First-principles data

* Tl [P6_3/mmc]: AM05 sound velocity, longitudinal 1.90 km s⁻¹, transverse acoustic velocity 0.768 km s⁻¹, Debye temperature TD 82.4 K; vs measured: longitudinal speed of sound = 1630 m/s (hcp), transverse speed of sound = 480 m/s, Debye temperature = 96 K (moderate-temperature value)
* Eu2ZnGe2OS6 [P-421m]: HSE cell length a 9.442 Å, cell length c 6.195 Å; vs measured: a = 9.397, c = 6.159 Å (powder XRD)
* Ag2In2GeSe6 [Cc]: PBE0 atomic volume 27.2 Å³ per atom; vs measured: volume = 25.76 Å³/atom (diffraction)
* PtTe [R-3m]: vdW-DF3-opt2 sound velocity, longitudinal 3.01 km s⁻¹, transverse acoustic velocity 1.55 km s⁻¹, Debye temperature TD 177 K